Task: estimate the RPBE result for SrRuO3 (I4/mcm).
Answer: N(E) within ~0.2 eV of EF 0.418 states/eV per atom, spin polarization near EF -43.75 % and highest spin moment of any atom 1.325 Bohr magnetons
Measurements on SrRuO3 (Pnma) find an ordered moment of 1.4 μB (for Ru, neutron powder diffraction).